First-principles data

crystal	symmetry	case	theory	remark	calculated band gap [eV]	expt.
C14 Laves phase ScTc2	P63/mmc	(10-10) surface, 4.5 Å film	HSE06	-	0.00	bulk ScTc2 (P63/mmc): band gap = 0 eV (a metal, no gap)
RhCo2Ni	P3m1	(11-20) surface, 6.4 Å film	HSE06	-	0.00	-
GaTlPd4Nb2	Pmmm, #47	-	r²SCAN	-	0.00	-
AuPd2Sc3Mg3	-	thin (10-10)-oriented layer, about 12 Å thick (on the ordered crystal's own axes), with In for the outermost Mg	PBEsol	-	0.00	-
(11-20)-oriented CuRu3Ta2Ti2 surface	R3m, #160	6.6 Å film	HSE06	-	0.00	-
(0 1 0)-oriented GaInB2As4 surface	P1, #1	3.7 Å film	BEEF-vdW	-	1.27	-
(1 1 0)-oriented InAu2Th surface	Fm-3m, #225	10.0 Å film	r2SCAN+SOC	-	0.00	-
(0 0 1)-oriented AlCu2Co2 surface	I4/mmm, #139	21.3 Å film	LDA	-	0.00	-
Zr2Hf3S2Se8	Cm, #8	ultrathin sheet, 1 layer	HSE06+D3(BJ)	-	1.36	-
MgLa2MnO6	R-3	(11-20) surface, 11.0 Å film	HISS	-	3.84	-
ilmenite-type ZnSiO3	R-3	(11-20) surface, 9.5 Å film	LDA	-	2.93	-
Cs2Na2LiBr5	C2/m	-	r²SCAN	-	4.66	-
(1 0 1)-oriented Zr2N2O surface	I4/mmm, #139	11.3 Å film	HISS	-	3.70	-
AlBN2	R3m, #160	-	HSE06	-	4.47	-
lithium aluminum disulfide (LiAlS2)	R3m, #160	-	r2SCAN0	-	4.30	-
Pd13Rh2	P-1, #2	-	HISS	-	0.00	-
(0001)-oriented MnCr2 surface	P-3m1, #164	12.2 Å film	HISS	doubtful	0.00	-
(11-20)-oriented Cu5Ag2 surface	R-3m, #166	4.0 Å film	PBEsol	-	0.00	-
RhMo2V3	P4/mmm, #123	-	HISS	-	0.00	-
HgTeSe2	C2/m, #12	ultrathin sheet, 1 layer	GW (G₀W₀@r2SCAN)	-	3.01	-
(11-20)-oriented Al3CuPt surface	P3m1, #156	6.3 Å film	r²SCAN	-	0.00	-
NbWB	Cmcm	(100) surface, 9.7 Å film	HSE06	-	0.00	-
(1 1 0)-oriented Co2HfSc surface	P4/mmm, #123	6.6 Å film	HISS	-	0.00	-
(0001)-oriented D019 Ir3W surface	P63/mmc, #194	8.8 Å film	r²SCAN	-	0.00	-